{"compound": "MnP-type GePt", "method": "the RPA on formation and cohesion (on r2SCAN's orbitals)", "compound formation energy from RPA total energies [eV per atom]": -0.45, "cohesive energy in the random-phase approximation [eV per atom]": 5.17, "experiment": "formation enthalpy = -91 kJ/mol, or -0.47 eV per atom (by direct synthesis calorimetry)"}
{"compound": "ScMgNb", "space_group": "P4/nmm", "method": "r²SCAN", "theoretical density [g cm⁻³]": 4.14, "ΔE vs. competing phases [meV per atom]": 26, "cohesion energy [eV per atom]": 4.06, "D(EF) [per eV per atom]": 0.70}